Calculated properties

At the PBE+D3(BJ) level, WSnS2Se2 (P3m1) shows a near-Fermi-level density of states (DOS, window half-width ≈ 0.2 eV) of 0.238 states/eV per atom.
At the HSE06@PBE level, Zn2SSe (P-4m2) (-1.6% biaxial strain in the (001) plane) shows a computed minimum direct band gap of 2.739 eV.
At the r2SCAN meta-GGA level, Sc5Al3N8 (R-3m) (at 4 GPa) shows a CBM effective mass of 0.35 m₀.
According to GW (G0W0 from LDA), SiSn (F-43m) has a computed minimum direct band gap of 1.066 eV.
At the r2SCAN meta-GGA level, cesium iron fluoride (CsFe2F7) (I4/mcm) shows a largest atomic spin magnetic moment of 4.240 μB.
At the DFT (PBE) level, Sc2Ni2Sn intermetallic (P4/mbm) shows a cell volume per atom of 17.2 Å³ per atom. In experiments on it, the volume is 17.00 Å³/atom (diffraction).
At the DFT (PBEsol) level, lead hafnium titanium oxide (Pb2HfTiO6) (Pmm2) (-0.5% biaxial strain parallel to (100)) shows a computed minimum direct band gap of 2.309 eV.
According to r2SCAN meta-GGA, AlInNSb (P3m1) (under +4.5% shear between [11-20] and [1-100]) has a near-Fermi-level density of states (DOS, window half-width ≈ 0.2 eV) of 0.197 states/eV per atom.
According to DFT (PBEsol), Cr2NbCN2 (P3m1) (remark: doubtful: it includes the strain energy of another functional's geometry) has an enthalpy of formation of -0.57 eV atom⁻¹.
According to revTPSS, iron nickel phosphide (Fe3NiP4) (Pm) (under uniaxial strain of +3% in the [100] direction, other dimensions fixed) has a near-Fermi-level density of states (DOS, window half-width ≈ 0.2 eV) of 0.401 states/eV per atom, a strain energy of 13.03 meV/atom and a uniaxial stress (tension positive) of 12.09 GPa.
At the PBE+D3(BJ) level, ordered W0.75Mo0.25S2 (Imm2) (-1% biaxial strain parallel to (010)) shows a longest center-to-vertex distance in the Mo coordination polyhedron of 2.400 Å and a strain perpendicular to the (010) plane of 0.336 %.
According to DFT (PBEsol), Ge2SiC (Cm) has an enthalpy of formation of 0.46 eV atom⁻¹.
According to DFT (PBEsol), In4GaP3Sb2 (R3m) (+0.75% biaxial strain in the (0001) plane) has a computed energy band gap of 0.00 eV.
At the DFT (PBEsol) level, manganese selenide (P63/mmc) (+2.4% biaxial strain parallel to (11-20)) (remark: not the ground state) shows a near-Fermi-level density of states (DOS, window half-width ≈ 0.2 eV) of 0.729 states/eV per atom, an average electron speed at the Fermi level of 3.826 10⁵ m/s, an electron spin polarization in an energy window around E_F of -3.45 %, a largest atomic spin magnetic moment of 3.748 μB, a strain energy of 3.878 meV/atom and a mean in-plane stress σ_∥ (positive = tensile) of 1.856 GPa.
According to PET-OMat-S (machine-learned potential), GeSi3C3Sn (Pm) has a bulk modulus of 132 GPa.
At the r2SCAN meta-GGA level, ordered AlAs0.5Sb0.5 (R3m) (+2% uniaxial deformation along [11-20]) shows a cell volume per atom of 26.4 Å³ per atom.
At the DFT (PBEsol) level, potassium bismuth titanium oxide (KBiTi2O6) (Pmm2) shows a crystal density of 5.816 g/cc, an average nearest-neighbor distance ⟨d_NN⟩ of 1.996 Å, an a of 3.832 Å, a b of 7.735 Å and a Bi-site bond length averaged over the 12 nearest neighbours of 2.771 Å. As measured, K0.5Bi0.5TiO3 (alloy, tetragonal, P4mm) has a density of 5.77 g/cm³ (ceramic, 298 K, X-ray density, powder XRD Rietveld).
According to DFT (PBE), tungsten titanium oxide (WTiO4) (C2/m) (-0.5% biaxial strain parallel to (001)) has a near-Fermi-level density of states (DOS, window half-width ≈ 0.4 eV) of 0.180 states/eV per atom, a strain energy of 0.935 meV/atom and a mean in-plane stress σ_∥ (positive = tensile) of -2.085 GPa.
At the PET-MAD-S 1.6 (machine-learned potential) level, NaSnN (P63mc) shows an elastic constant C44 of 44.15 GPa, a Poisson's ratio (Hill) of 0.160, a polycrystalline longitudinal sound velocity of 4.844 km/s, a transverse elastic wave velocity in the polycrystal of 3.082 km/s and a Θ_D (elastic) of 387.9 K.
According to r2SCAN meta-GGA, In2SbAs (R3m) has a crystal density of 5.562 g/cc, an average nearest-neighbor distance ⟨d_NN⟩ of 2.709 Å, an a of 4.481 Å, a c of 43.92 Å and a Sb-site bond length averaged over the 4 nearest neighbours of 2.798 Å.
According to DFT (PBEsol), yttrium copper telluride (YCu3Te3) (R-3) has a crystal density of 6.906 g/cc, an average nearest-neighbor distance ⟨d_NN⟩ of 2.624 Å, an a of 7.308 Å, a c of 20.66 Å and a Te-site bond length averaged over the 4 nearest neighbours of 2.616 Å. Measurements on YCu3Te3 (trigonal, P-3) find a density of 6.3 g/cm³ (X-ray).
At the r2SCAN meta-GGA level, zincblende indium phosphide (F-43m) (+3% biaxial strain parallel to (001)) shows a strain energy of 12.69 meV/atom and a mean in-plane stress σ_∥ (positive = tensile) of 2.557 GPa.
At the DFT (PBE) level, a sheet of W2MoTe2SSe3 (+0.75% biaxial strain in its plane) shows an average nearest-neighbor distance ⟨d_NN⟩ of 2.549 Å, a distance between the outermost atomic planes of 3.873 Å, a smallest first-neighbour distance of selenium of 2.543 Å and a longest center-to-vertex distance in the Se coordination polyhedron of 2.565 Å.
According to DFT (PBEsol), calcium zinc oxide (CaZnO2) (P-4m2) (+1.5% biaxial strain parallel to (001)) has a strain perpendicular to the (001) plane of -3.430 %.
At the HSE06 hybrid DFT level, a sheet of HfSnS2Se2 (-1% uniaxial strain in its plane, at right angles to a shortest lattice vector) (remark: doubtful) shows an electron affinity (EA) of 6.06 eV.
At the DFT (PBE) level, InAg2N2I (I-4m2) (+1.5% biaxial strain parallel to (001)) shows a near-Fermi-level density of states (DOS, window half-width ≈ 0.2 eV) of 0.349 states/eV per atom.
According to SevenNet-0+D3(BJ) (machine-learned potential), Zn5HgS4Se2 (Cm) (+0.5% biaxial strain parallel to (001)) has a strain energy of 0.395 meV/atom and a mean in-plane stress σ_∥ (positive = tensile) of 0.584 GPa.
At the DFT (PBEsol) level, Zn4GeSiO8 (I-4) (+3% uniaxial deformation along [100]) shows a cell volume per atom of 11.8 Å³ per atom.
According to DFT-LDA, hafnium carbide (P63mc) (remark: doubtful: it includes the strain energy of another functional's geometry) has an enthalpy of formation of -0.39 eV atom⁻¹. Measurements on HfC (Fm-3m) find a formation enthalpy of -209.6 kJ/mol.
At the r2SCAN meta-GGA level, zinc oxide (F-43m) (remark: doubtful; without LO-TO splitting) shows a highest-frequency Γ mode without LO–TO splitting of 394 cm⁻¹. Measurements on ZnO (P63mc) find a highest zone-centre phonon of 551.7 cm⁻¹ (single crystal, 10 K, inelastic neutron scattering).
According to PET-OMat-S (machine-learned potential), ordered Mo0.5W0.5 (P4/mmm) has a cell volume per atom of 16.3 Å³ per atom.
At the DFT (PBE) level, lithium hexafluoroarsenate (R-3) shows a cell volume per atom of 12.8 Å³ per atom.